{"compound": "GeSb2Te4", "space_group": "R3m", "system": "neutral Sb-on-Ge antisite, 28-atom cell", "method": "r²SCAN+rVV10", "average outward displacement of the defect's nearest neighbors [Å]": 0.089, "largest displacement of a host atom [Å]": 0.153}
{"compound": "NbRu₂Al", "space_group": "P4/mmm, #123", "method": "MACE-MPA-0 (machine-learned potential)", "modulus of rigidity (Hill average) [GPa]": 117.9, "isotropic Young's modulus in the Voigt–Reuss–Hill (VRH) scheme [GPa]": 307.6, "elastic constant C11 [GPa]": 428.3, "elastic constant C12 [GPa]": 173.6, "elastic constant C13 [GPa]": 179.2, "elastic constant C33 [GPa]": 437.9}
{"compound": "orthorhombic barium chloride", "space_group": "Pnma, #62", "system": "(001) surface, film thickness 4.7 Å", "method": "r2SCAN", "CBM depth below vacuum [eV]": 1.76}
{"compound": "CoNiAl₂", "space_group": "P2₁, #4", "method": "r2SCAN", "average DOS within approximately ±0.2 eV of the Fermi level [states/eV per atom]": 0.731}
{"compound": "TiMoS2Te2", "space_group": "P-6m2", "system": "N substituting for S, 1 in 8", "method": "rev-vdW-DF2", "cell length a [Å]": 3.273, "cell parameter along the c axis [Å]": 13.57, "⟨d_NN⟩ (dopant site, 3-fold coordination) [Å]": 2.036, "change in cell volume per atom [%]": -2.445}
{"compound": "CsRbLiInCl₆", "space_group": "R3m, #160", "method": "r2SCAN", "hole conductivity effective mass (directional harmonic mean) [mₑ]": 1.645, "enthalpy of mixing ΔH_mix from the R3̄m end members Cs₂LiInCl₆ and Rb₂LiInCl₆ [meV/atom]": 1.497}
{"compound": "ilmenite lithium niobate", "method": "LDA", "volume [A^3/atom]": 10.6, "experiment": "volume = 11.26 Å³/atom (diffraction)"}
{"compound": "ordered Ge₀.₃Si₀.₇", "space_group": "Imm2, #44", "system": "neutral Si_Ge center (site 1 of 2), 30-site supercell", "method": "PBE", "calculated largest energy gap near the Fermi level [eV]": 0.776, "calculated energy gap between occupied and unoccupied states [eV]": 0.776, "experiment": "Ge0.3Si0.7 (alloy, amorphous): optical gap = 1.5 eV (film, hydrogenated amorphous alloy)"}
{"compound": "Cr₂F₃Cl₃", "system": "Co_Cr center in a sheet, doped with 25% cobalt", "method": "PBEsol", "out-of-plane distance between the outermost atoms [Å]": 2.427, "⟨d_NN⟩ (dopant site, 3-fold coordination) [Å]": 2.035, "relative change in area per atom [%]": 0.502}
{"compound": "CuInSTe", "space_group": "R3m, #160", "method": "PET-OMAD-S (machine-learned potential)", "volume [A^3/atom]": 25.6}
{"compound": "ScAgSn", "space_group": "P31m, #157", "system": "In_Sn center (next to 6 Ag and 3 Sc), 1 out of 9", "method": "LDA", "remark": "doubtful: it includes the strain energy of another functional's geometry", "energy of substitution [eV]": 0.19}
{"compound": "TiSiC₂", "space_group": "R3m, #160", "system": "P_C center (next to 1 Si and 3 Ti), 1 out of 14", "method": "PBE", "remark": "doubtful: it includes the strain energy of another functional's geometry", "energy of substitution [eV]": 0.80}
{"compound": "Sc3InAl2N6", "space_group": "Cm", "method": "PBEsol", "volume [A^3/atom]": 10.5}
{"compound": "ordered HfSTe₀.₇₅Se₀.₂₅", "space_group": "Cm, #8", "method": "PBE+D3(BJ)", "average DOS within approximately ±0.4 eV of the Fermi level [states/eV per atom]": 0.139, "enthalpy of mixing ΔH_mix from the P21/m end members HfSSe and HfSTe [meV/atom]": 4.381}
{"compound": "C", "system": "B substituting for C in a sheet, 12.5% B", "method": "HSE06", "remark": "doubtful: the moment doesn't fit the electron count, so bands are partly filled on this k-mesh", "calculated largest energy gap near the Fermi level [eV]": 0.242, "calculated energy gap between occupied and unoccupied states [eV]": 0.000, "net spin magnetization integrated over the cell [Bohr magnetons]": 0.556, "largest local spin magnetic moment μ_spin [Bohr magnetons]": 0.105}
{"compound": "VMoN₂", "space_group": "P6̄m2, #187", "system": "neutral Nᵢ center, 32-atom supercell, referenced to the pure elements", "method": "LAK", "remark": "doubtful: it includes the strain energy of another functional's geometry", "formation energy [eV]": 3.95}
{"compound": "4H-tin disulfide", "system": "2D sheet, 1 ML", "method": "PBEsol+D3(BJ)", "IP [eV]": 6.69, "experiment": "SnS2 (P-3m1): ionisation energy = 6.54 eV"}
{"compound": "hcp silver", "space_group": "P6₃/mmc, #194", "system": "neutral Vac_Ag center, 36-atom supercell, referenced to the pure elements", "method": "MACE-MPA-0 (machine-learned potential)", "formation energy [eV]": 0.77, "experiment": "Ag (Fm-3m): vacancy formation energy = 1.09 eV (near the melting point, equilibrium measurements)"}
{"compound": "ZnNiTe2", "space_group": "P-3m1", "system": "(10-10) surface, 7.3 Å film", "method": "PBEsol", "mean nearest-neighbour distance [Å]": 2.626, "slab thickness between the outermost nuclei [Å]": 6.126, "shortest interatomic distance [Å]": 2.581}
{"compound": "zinc silicon nitride", "space_group": "P3m1, #156", "system": "(112̄0) surface, film thickness 9.2 Å", "method": "PBE0@PBE", "IP [eV]": 6.55}
{"compound": "LiAlSi", "space_group": "P4/nmm, #129", "system": "neutral Si_Al center, 24-atom supercell, referenced to the pure elements", "method": "PBEsol", "formation energy [eV]": 0.51}
{"compound": "ordered Ge₀.₅Si₀.₅O₂", "space_group": "Pc, #7", "method": "SCAN", "remark": "doubtful: it includes the strain energy of another functional's geometry", "ΔE_f [eV/atom]": -2.41}
{"compound": "zinc-blende CdTe", "space_group": "F-43m", "method": "PET-OMAD-S (machine-learned potential)", "bulk modulus B [GPa]": 41, "experiment": "bulk modulus = 42.4 GPa (cubic, 298 K)"}
{"compound": "Sr₂ZnBi₂", "space_group": "Ibam, #72", "system": "La_Sr center, doped with 25% lanthanum", "method": "r²SCAN+D3(BJ)", "remark": "doubtful", "average DOS within approximately ±0.4 eV of the Fermi level [states/eV per atom]": 0.265}
{"compound": "SnGeSeTe", "space_group": "P4mm", "system": "(110) surface, 8.9 Å film", "method": "PBEsol", "mean nearest-neighbour distance [Å]": 2.707, "slab thickness between the outermost nuclei [Å]": 5.785, "shortest interatomic distance [Å]": 2.484}
{"compound": "TiGe₃O₈", "space_group": "P3m1, #156", "method": "MACE-MPA-0 (machine-learned potential)", "volume [A^3/atom]": 22.2}
{"compound": "hexagonal niobium disilicide", "system": "(0001) surface, film thickness 6.6 Å", "method": "r2SCAN", "electron work function [eV]": 4.07, "experiment": "NbSi2 (P6222): work function = 4.34 eV"}
{"compound": "PtNiCuZn", "space_group": "Pmm2, #25", "method": "PET-OMat-S (machine-learned potential)", "bulk modulus B [GPa]": 164}
{"compound": "ordered GeS₁.₅Se₀.₅", "system": "Te_S center (site 2 of 3) in a sheet, 1 out of 18", "method": "HSE06", "remark": "doubtful", "CBM depth below vacuum [eV]": 5.61}
{"compound": "ordered Sn₀.₂₅Si₀.₇₅", "space_group": "R3m, #160", "method": "RPBE", "calculated largest energy gap near the Fermi level [eV]": 0.242, "calculated energy gap between occupied and unoccupied states [eV]": 0.242}
{"compound": "wurtzite ZnO", "space_group": "P63mc", "system": "neutral O vacancy, 36-atom cell", "method": "HSE06@PBE", "calculated largest energy gap near the Fermi level [eV]": 2.536, "calculated energy gap between occupied and unoccupied states [eV]": 2.536, "experiment": "undoped ZnO (P63mc): band gap = 3.2 eV (300 K)"}
{"compound": "CaCu₅", "space_group": "P6/mmm, #191", "method": "PBEsol", "density [g/cm³]": 6.806, "mean nearest-neighbour distance [Å]": 2.539, "cell length a [Å]": 5.029, "cell parameter along the c axis [Å]": 3.986, "average distance d_avg from Cu to the 6 nearest atoms [Å]": 2.475, "experiment": "a = 5.082, c = 4.078 Å (CaCu5 type)"}